{"compound": "GaPbIO6", "space_group": "No. 149", "method": "SCAN", "average volume per atom [Å³ per atom]": 13.8}
{"compound": "CsNaWCl6", "space_group": "No. 149", "method": "DFT (r2SCAN)", "average volume per atom [Å³ per atom]": 33.9}
{"compound": "chalcopyrite copper gallium selenide", "system": "at 1 GPa", "experiment": "CuGaSe2 (I-42d) at ambient pressure: volume 21.76 Å³/atom (293 K, diffraction)", "method": "PET-OMAD-S (machine-learned potential)", "average volume per atom [Å³ per atom]": 21.2}
{"compound": "GaAl3N2P2", "space_group": "No. 156", "method": "DFT (r2SCAN)", "average volume per atom [Å³ per atom]": 15.3}
{"compound": "PbSnSSe", "space_group": "No. 10", "system": "-1% uniaxial strain along [100]", "method": "DFT-PBEsol", "average volume per atom [Å³ per atom]": 25.9}
{"compound": "Ba6S5Te", "space_group": "No. 12", "method": "PET-MAD-S 1.6 (machine-learned potential)", "average volume per atom [Å³ per atom]": 34.7}
{"compound": "TiZr4S3Se7", "space_group": "No. 156", "method": "r2SCAN+rVV10", "average volume per atom [Å³ per atom]": 24.1}
{"compound": "nickel orthogermanate", "space_group": "No. 227", "system": "-2% biaxial strain in the (001) plane", "method": "DFT (r2SCAN)", "average volume per atom [Å³ per atom]": 9.7}
{"compound": "MgRuIrSn", "space_group": "Imm2", "method": "DFT-PBEsol", "average volume per atom [Å³ per atom]": 15.4}
{"compound": "ZrTiSi2O8", "space_group": "No. 71", "method": "DFT (LDA)", "average volume per atom [Å³ per atom]": 9.5}
{"compound": "Pb5C4Ge", "space_group": "No. 119", "method": "hybrid DFT (HSE06)", "average volume per atom [Å³ per atom]": 20.8}
{"compound": "K2CuIrH6", "space_group": "No. 164", "system": "+0.5% biaxial strain in the (0001) plane", "method": "vdW-DF-cx", "average volume per atom [Å³ per atom]": 13.9}